With DFT-LDA, we obtain for cubic ordered Ba₀.₅Sr₀.₅TiO₃ (Fm3̄m) (under biaxial strain of +2.4% in the (110) plane) a mass density of 5.618 g cm⁻³, a mean NN distance of 2.122 Å, a shortest Ti nearest-neighbour distance of 1.963 Å, a distance from titanium to the furthest atom in its first coordination sphere of 2.001 Å and a strain along the (110) plane normal of -1.436 %.

With GGA-PBE, we obtain for orthorhombic In₃B₅C (Amm2) a mass density of 5.796 g cm⁻³, a mean NN distance of 1.957 Å, a unit-cell edge length a of 5.213 Å, a cell length b of 2.791 Å, a c of 16.17 Å and an average of the 12 shortest interatomic distances from the In site of 2.946 Å.

Calculations on AuSbTe2 (P3m1) with GGA-PBEsol yield a mass density of 6.890 g cm⁻³, a mean NN distance of 2.770 Å, a unit-cell edge length a of 4.556 Å and an average of the 4 shortest interatomic distances from the Sb site of 3.006 Å.

With GGA-PBEsol, we obtain for PdPt5GeSi5 (Pmm2) a mass density of 12.35 g cm⁻³, a mean NN distance of 2.446 Å, a unit-cell edge length a of 3.409 Å, a cell length b of 3.431 Å, a c of 14.89 Å and an average of the 10 shortest interatomic distances from the Pt site of 2.703 Å.

Calculations on trigonal CdMnS₂ (P3̄m1) with GGA-PBE (remark: not the ground state) yield a mass density of 4.972 g cm⁻³, a mean NN distance of 2.652 Å, a unit-cell edge length a of 3.765 Å, a c of 6.297 Å and an average of the 6 shortest interatomic distances from the S site of 2.686 Å.

Calculations on orthorhombic ZrSi₂ (Fddd) with GGA-PBEsol yield a mass density of 5.029 g cm⁻³, a mean NN distance of 2.644 Å, a unit-cell edge length a of 5.068 Å, a cell length b of 8.608 Å, a c of 8.925 Å and an average of the 10 shortest interatomic distances from the Zr site of 2.816 Å. Experimentally, ZrSi2 (phase not stated) has a density of 4.88 g/cm³ (orthorhombic).

Calculations on monoclinic ordered Mg₀.₅Zn₀.₅GeO₂ (Pm) (Pm chemical order, 42% hetero-pairs) with r2SCAN meta-GGA yield a mass density of 4.557 g cm⁻³ and a mean NN distance of 1.926 Å.

Calculations on triclinic ordered BaSi₁.₅Ge₀.₅ (P1̄) with GGA-PBEsol yield a mass density of 4.685 g cm⁻³, a mean NN distance of 2.679 Å, a unit-cell edge length a of 6.562 Å, a cell length b of 6.563 Å and a c of 7.801 Å.

Calculations on W2CrTeO12 (Imm2) with GGA-PBEsol yield a mass density of 5.764 g cm⁻³, a mean NN distance of 1.813 Å, a unit-cell edge length a of 7.444 Å, a cell length b of 7.470 Å, a c of 7.661 Å and an average of the 5 shortest interatomic distances from the Te site of 1.903 Å.

With GGA-PBEsol, we obtain for rhombohedral K₄AsF (R3̄m) a mass density of 2.322 g cm⁻³, a mean NN distance of 2.878 Å, a unit-cell edge length a of 5.735 Å, a c of 18.86 Å and a mean first-shell distance at the K site of 3.266 Å.

Calculations on CaCd2P2 (P-3m1) with GGA-PBEsol yield a mass density of 5.002 g cm⁻³, a mean NN distance of 2.672 Å, a unit-cell edge length a of 4.252 Å, a c of 6.930 Å and an average of the 7 shortest interatomic distances from the P site of 2.778 Å. In experiments on it, the density is 4.87 g/cm³ (CaAl2Si2 type, X-ray density, X-ray diffraction) and a = 4.277, c = 7.031 Å (diffraction).

Calculations on ZnTiO3 (R-3c) with GGA-PBEsol yield a mass density of 5.264 g cm⁻³, a mean NN distance of 1.933 Å, a unit-cell edge length a of 5.115 Å, a c of 13.47 Å and an average of the 3 shortest interatomic distances from the Zn site of 1.926 Å. Experimentally, ZnTiO3 (R-3) has a density of 5.16 g/cm³.

Calculations on orthorhombic GeHfO₄ (Cmmm) with GGA-PBE yield a mass density of 7.743 g cm⁻³, a mean NN distance of 1.959 Å, a unit-cell edge length a of 6.564 Å, a cell length b of 6.700 Å, a c of 3.074 Å and an average of the 6 shortest interatomic distances from the Hf site of 2.074 Å.

Calculations on orthorhombic GaAl₂P₃ (Cmcm) with GGA-PBE yield a mass density of 2.966 g cm⁻³, a mean NN distance of 2.351 Å, a unit-cell edge length a of 4.093 Å, a cell length b of 21.09 Å, a c of 5.618 Å and a mean first-shell distance at the P site of 2.436 Å.

With PBE+D3(BJ), we obtain for hexagonal ZnGeN₂ (P6̄m2) a mass density of 5.319 g cm⁻³, a mean NN distance of 1.879 Å, a unit-cell edge length a of 3.254 Å, a c of 5.653 Å and an average of the 3 shortest interatomic distances from the Ge site of 1.879 Å.

Calculations on orthorhombic NbPtS₂Se₂ (Imm2) with GGA-PBE yield a mass density of 6.510 g cm⁻³, a mean NN distance of 2.449 Å, a unit-cell edge length a of 6.838 Å, a cell length b of 7.563 Å, a c of 10.06 Å and an average of the 6 shortest interatomic distances from the Nb site of 2.562 Å.

Calculations on monoclinic TaNb₂Bi₃ (Cm) with GGA-PBE yield a mass density of 11.81 g cm⁻³, a mean NN distance of 2.888 Å, a unit-cell edge length a of 13.12 Å, a cell length b of 3.844 Å, a c of 11.59 Å and a conventional-cell β of 107.1 °.

Calculations on AlNbC2 (P3m1) with GGA-PBEsol yield a mass density of 5.072 g cm⁻³, a mean NN distance of 2.036 Å, a unit-cell edge length a of 3.420 Å, a c of 13.95 Å and a mean first-shell distance at the Nb site of 2.128 Å.

Calculations on MgCdGa4O8 (F-43m) (+2% biaxial strain in the (001) plane) with GGA-PBE yield a mass density of 5.572 g cm⁻³, a mean NN distance of 2.021 Å, a shortest Mg nearest-neighbour distance of 2.051 Å, a distance from magnesium to the furthest atom in its first coordination sphere of 2.051 Å and a strain along the (001) plane normal of -2.600 %.

With GGA-PBEsol, we obtain for chalcopyrite ZnGeAs2 (I-42d) a mass density of 5.325 g cm⁻³, a mean NN distance of 2.441 Å, a unit-cell edge length a of 5.662 Å, a c of 11.20 Å and an average of the 4 shortest interatomic distances from the Ge site of 2.447 Å. As measured, it has a density of 5.32 g/cm³ (chalcopyrite) and a = 5.672, c = 11.153 Å (chalcopyrite, 298 K).

With GGA-PBEsol, we obtain for orthorhombic ordered Al₀.₅In₀.₅ZrN₂ (Cmmm) a mass density of 6.874 g cm⁻³, a mean NN distance of 2.186 Å, a unit-cell edge length a of 6.367 Å, a cell length b of 9.108 Å, a c of 3.168 Å and an average of the 6 shortest interatomic distances from the Al site of 2.125 Å.

Calculations on orthorhombic Ni₂CuIn (Amm2) with GGA-PBEsol yield a mass density of 9.592 g cm⁻³, a mean NN distance of 2.522 Å, a unit-cell edge length a of 4.230 Å, a cell length b of 5.259 Å, a c of 9.206 Å and an average of the 12 shortest interatomic distances from the In site of 2.652 Å.

Calculations on HfSiO4 (Ima2) with GGA-PBE yield a mass density of 2.925 g cm⁻³, a mean NN distance of 1.731 Å, a unit-cell edge length a of 5.595 Å, a cell length b of 10.11 Å and an average of the 4 shortest interatomic distances from the Hf site of 1.942 Å. In experiments on HfSiO4 (zircon type (hafnon), I41/amd), the density is 6.97 g/cm³ (synthetic).

Calculations on tetragonal Mn₂NiAu (P4/mmm) with GGA-PBE yield a mass density of 10.49 g cm⁻³, a mean NN distance of 2.611 Å, a unit-cell edge length a of 2.947 Å, a c of 6.664 Å and an average of the 12 shortest interatomic distances from the Au site of 2.847 Å.

Calculations on K4InTaCl12 (R-3m) with GGA-PBEsol yield a mass density of 2.857 g cm⁻³, a mean NN distance of 2.591 Å, a unit-cell edge length a of 7.066 Å, a c of 35.39 Å and an average of the 6 shortest interatomic distances from the In site of 2.514 Å.

With GGA-PBE, we obtain for K2LiFeH6 (P4/mmm) a mass density of 2.055 g cm⁻³, a mean NN distance of 1.947 Å, a unit-cell edge length a of 3.682 Å, a c of 8.764 Å and an average of the 4 shortest interatomic distances from the Li site of 1.841 Å.

With PBE+D3(BJ), we obtain for hexagonal ScB₂N₃ (P6̄m2) a mass density of 2.670 g cm⁻³, a mean NN distance of 1.657 Å, a unit-cell edge length a of 2.656 Å, a c of 22.11 Å and an average of the 3 shortest interatomic distances from the Sc site of 1.904 Å.

With GGA-PBEsol, we obtain for tetragonal RbAg₂SbTe₄ (I4̄2m) a mass density of 5.507 g cm⁻³, a mean NN distance of 2.861 Å, a unit-cell edge length a of 7.462 Å, a c of 10.11 Å and an average of the 4 shortest interatomic distances from the Rb site of 3.502 Å.

With GGA-PBEsol, we obtain for orthorhombic SbGaPAs (Pmm2) a mass density of 4.785 g cm⁻³, a mean NN distance of 2.469 Å, a unit-cell edge length a of 3.916 Å, a cell length b of 4.084 Å, a c of 6.453 Å and an average of the 4 shortest interatomic distances from the Sb site of 2.736 Å.

With rev-vdW-DF2, we obtain for rhombohedral GeBi₂STe₃ (R3m) a mass density of 7.086 g cm⁻³, a mean NN distance of 2.947 Å, a unit-cell edge length a of 4.265 Å, a c of 40.41 Å and an average of the 6 shortest interatomic distances from the Bi site of 3.092 Å.

Calculations on rhombohedral BiSbS₃ (R3m) with PBE+D3(BJ) yield a mass density of 5.782 g cm⁻³, a mean NN distance of 2.735 Å, a unit-cell edge length a of 3.946 Å, a c of 27.28 Å and a mean first-shell distance at the S site of 2.808 Å.

Calculations on hexagonal AlB₅As₆ (P6̄2m) with rVV10 yield a mass density of 3.571 g cm⁻³, a mean NN distance of 2.013 Å, a unit-cell edge length a of 6.116 Å, a c of 7.617 Å and a mean first-shell distance at the As site of 1.995 Å.